DFT results

[HSE] Ag2HgGeSe4 (space group I-4, tetragonal): computed smallest direct gap = 0.81 eV, computed fundamental gap including spin–orbit effects = 0.71 eV
[r²SCAN] BaW2O4(AsO4)2 (space group P21/c): bulk modulus K = 60 GPa
[PBEsol, with HSE06's band energies] Ag2GaAlSe4 (space group I-4): product of the electron mobility and the 3/2 power of the relative DOS effective mass = 44 cm2/V·s, electron mobility along the c axis = 820 cm2/V·s
[r²SCAN] Zr2Pd3Cd (space group P4mm, tetragonal): net magnetic moment μ = 0.00 μB/atom
[r²SCAN] dichromium tritelluride (space group P-31c, trigonal): bulk modulus K = 45 GPa
[r²SCAN] SrAg3F6 (space group P2_1/c, monoclinic): formation energy = -2.06 eV atom⁻¹
[r²SCAN] LiTaO2 (space group P6_3/mmc, hexagonal): bulk modulus K = 176 GPa
[r²SCAN] Ti4ZnN2 (space group Cmcm, orthorhombic), (001) facet: surface formation energy = 2.28 J/m2
[r²SCAN] FeCo5 (space group P-3m1), (10-11) surface: work function φ = 4.34 eV
[r²SCAN] NaCd3O4 (space group Cmmm, orthorhombic): formation energy = -1.20 eV atom⁻¹
[the bands' velocities (r2SCAN, with PBEsol's spin-orbit correction)] ZrAuGa (space group P-6m2, hexagonal): r2SCAN plasma frequency = 2.16 eV
[r2SCAN+U] AlWO4 (space group C2/m, monoclinic): formation energy = -2.67 eV atom⁻¹
[HSE] ScInS3 (space group Cmc2_1, orthorhombic): clamped-ion dielectric permittivity ε(∞) = 5.16, minimum optical phonon frequency at q = 0 = 44 1/cm, maximum zone-center phonon frequency with LO-TO splitting = 407 1/cm
[r2SCAN+rVV10] monoclinic gallium(II) telluride (space group C2/m, monoclinic): mass density = 5.38 g/cc, energy relative to competing phases = -87 meV per atom, cohesive energy per atom = 3.18 eV atom⁻¹ [experiment: density 5.44 g/cm³ (monoclinic)]
[PBE0] CaLu2O4 (space group Cmcm): V/N = 13.4 A^3/atom [experiment: CaLu2O4 (Pnma): volume 13.29 Å³/atom (diffraction)]
[r²SCAN] WC-type vanadium mononitride: hyperbolic bandwidth = 0.00 eV, CIELAB chroma C*_ab = 4, CIELAB lightness = 77, a* (redness/greenness) = 0.00, yellowness (b*) = -4, minimum plasma energy over polarizations = 1.49 eV
[r²SCAN] ZnAl2GeN4 (space group Pmn2_1, orthorhombic): mass density = 4.72 g/cc, energy relative to competing phases = -3 meV per atom
[r²SCAN] CuZn2AlTe4 (space group I-42m, tetragonal): lattice thermal conductivity κ_a at room temperature from r2SCAN BTE calculations = 11.32 W/(m K), b-axis κ_l at room temperature obtained by solving the BTE with the r²SCAN functional = 11.32 W/(m K), lattice contribution to the c-axis thermal conductivity at room temperature from Boltzmann transport theory at the r2SCAN level = 11.20 W/(m K), phonon mean free path at 50% cumulative lattice thermal conductivity at room temperature (BTE, r2SCAN) = 205.1 nm, mean κ_lat at room temperature with no phonon–isotope scattering (r2SCAN phonon BTE) = 11.57 W/(m K), four-phonon scattering fraction for heat-carrying modes at room temperature from the Boltzmann transport equation with r2SCAN = 14.9 %
[r²SCAN] LaPd2Al3 (space group P6/mmm), (11-21) surface: work function φ = 3.86 eV
[rev-vdW-DF2] Ca2In2Te5 (space group P-3m1, trigonal): net magnetic moment μ = 0.00 μB/atom
[r²SCAN] B2 YMg (space group Pm-3m): V/N = 27.7 A^3/atom [experiment: volume 27.65 Å³/atom (diffraction)]
[rev-vdW-DF2] Ge2Se3 (space group P-3m1, trigonal): mass density = 5.70 g/cc, energy relative to competing phases = 18 meV per atom, total density of states (TDOS) at E_F = 0.43 per eV per atom
[r2SCAN+rVV10] RbLiZnS2 (space group I-4m2, tetragonal): lattice thermal conductivity κ_a at room temperature from r2SCAN BTE calculations = 4.11 W/(m K), b-axis κ_l at room temperature obtained by solving the BTE with the r²SCAN functional = 4.11 W/(m K), lattice contribution to the c-axis thermal conductivity at room temperature from Boltzmann transport theory at the r2SCAN level = 2.18 W/(m K), phonon mean free path at 50% cumulative lattice thermal conductivity at room temperature (BTE, r2SCAN) = 21.2 nm, mean κ_lat at room temperature with no phonon–isotope scattering (r2SCAN phonon BTE) = 3.54 W/(m K), four-phonon scattering fraction for heat-carrying modes at room temperature from the Boltzmann transport equation with r2SCAN = 16.3 %
[r²SCAN] La10Si8O3 (space group P6/mmm): mass density = 5.65 g/cc, energy relative to competing phases = 8 meV per atom, cohesive energy per atom = 5.54 eV atom⁻¹, total density of states (TDOS) at E_F = 0.50 per eV per atom
[r²SCAN] La4S3 (space group Cmmm, orthorhombic): mass density = 5.36 g/cc, energy relative to competing phases = 57 meV per atom, cohesive energy per atom = 5.54 eV atom⁻¹, total density of states (TDOS) at E_F = 0.55 per eV per atom
[PBE0] yttrium orthoscandate (space group Ibca, orthorhombic): clamped-ion dielectric permittivity ε(∞) = 3.74, minimum optical phonon frequency at q = 0 = 128 1/cm, maximum zone-center phonon frequency with LO-TO splitting = 688 1/cm
[r²SCAN] dizinc titanate (space group C2/m, monoclinic): bulk modulus K = 81 GPa [experiment: Zn2TiO4 (alloy, Fd-3m): bulk modulus 162 GPa (synchrotron XRD in a diamond-anvil cell)]
[r²SCAN] Ba3V2O8 (space group R-3m): elastic shear modulus = 35 GPa, elastic modulus = 92 GPa
[r²SCAN] Sc4N3 (space group R-3m, rhombohedral): bulk modulus K = 144 GPa
[r²SCAN] Pd7Tl (space group Fm-3m, cubic): bulk modulus K = 167 GPa
[Boltzmann equation in r2SCAN+U, with Ni's mass set to 24.3] Mg3NiO4 (space group Pm-3m), temperature: 300, mass of: Ni, mass: 24.3 (remark: without scattering by spins): κ_lat,b(300 K) from r²SCAN+U BTE calculations with the mass of one atomic species changed = 58.98 W/(m K), κ_L along c at room temperature (r2SCAN+U BTE, modified mass for one element) = 58.98 W/(m K)
[r²SCAN] La4Cu (space group I4/m, tetragonal): V/N = 32.7 A^3/atom